DFT results

AgIn₅ (P6̄2m) by LDA => volume 23 Å³ per atom
W₈NbMo (P1̄), biaxial ε∥ = -4.5%, (001) plane by PET-OMAD-S (machine-learned potential) => volume 15 Å³ per atom
HfRuCoZn (F4̄3m) by HSEsol => volume 14 Å³ per atom
half-Heusler NaCdAs by PET-MAD-S 1.6 (machine-learned potential) => volume 23 Å³ per atom [expt.: NaCdAs (Pnma): volume 22.71 Å³/atom (diffraction)]
IrRh2Zn (Cmmm) by HSE12 => volume 14 Å³ per atom
Fe₄HfSi₃ (P4/mmm) by MACE-MPA-0 (machine-learned potential) => volume 12 Å³ per atom
Mg₂RuInGa₂ (C2/m) by SevenNet-0 (machine-learned potential) => volume 19 Å³ per atom
AgCuBi₂Se₄ (I4̄), under 4 GPa pressure by SCAN+rVV10 => volume 27 Å³ per atom
ordered chalcopyrite zinc tin phosphide by PET-OMAD-S (machine-learned potential) => volume 22 Å³ per atom
MgZnO₂ (R3m) by PET-MAD-S 1.6+D3(BJ) (machine-learned potential) => volume 12 Å³ per atom
NbBTe (R-3m) by rVV10 => volume 17 Å³ per atom
Ga₂BP₃ (I4̄m2) by LAK => volume 18 Å³ per atom
AgCuAl₂S₂Te₂ (C2) by HISS => volume 24 Å³ per atom
PbZnSeTe (Cc) by LDA => volume 28 Å³ per atom
YTlSe3 (R3m) by MACE-MPA-0+D3(BJ) (machine-learned potential) => volume 29 Å³ per atom
InAl3N4 (P3m1), +0.8% biaxial strain in the (0001) plane by PBEsol => volume 12 Å³ per atom
Li₂NaInCl₆ (R3), biaxial ε∥ = -2.4%, (101̄0) plane by r2SCAN => volume 21 Å³ per atom
La₃BiO₆ (R3̄) by SCAN+rVV10 => volume 18 Å³ per atom
cubic diamond (carbon), biaxial ε∥ = -1.2%, (110) plane by SCC-DFTB (tight binding) => volume 6 Å³ per atom [expt.: unstrained C (Fd-3m): volume 5.67 Å³/atom (293 K, diffraction)]
Cu₂CdGeS₃Se (Cm) by BEEF-vdW => volume 22 Å³ per atom
RbCdClBr₂ (P2₁/m), biaxial ε∥ = -0.75%, (001) plane by r2SCAN => volume 32 Å³ per atom
Fr3CsBr4I4 (Amm2) by HSE06 => volume 56 Å³ per atom
SrCaCu₂ (Fm3̄m) by PBEsol => volume 23 Å³ per atom
Ru₂Co₂Ni (P2/m) by r2SCAN (remark: doubtful) => volume 12 Å³ per atom
RbMoSeO₆ (P312) by PBEsol+U => volume 16 Å³ per atom
Hf2TiAlC4 (Pmmm) by AM05 => volume 11 Å³ per atom
Kr (Pm-3n), at 6 GPa by LDA => volume 29 Å³ per atom
Zr2N2S (I4/mmm) by r2SCAN => volume 21 Å³ per atom [expt.: Zr2N2S (P-3m1): volume 14.43 Å³/atom (diffraction)]
Cs₂Sn₂Cl₅I (Amm2) by HSE06 => volume 39 Å³ per atom
Co₂NiAl (P4/mmm) by mBEEF => volume 11 Å³ per atom
ScAlN₂ (P4̄m2), under 6 GPa pressure by r2SCANh => volume 12 Å³ per atom
In₂Al₅Sb₄As₃ (R3m), under 1 GPa pressure by HSE06 => volume 28 Å³ per atom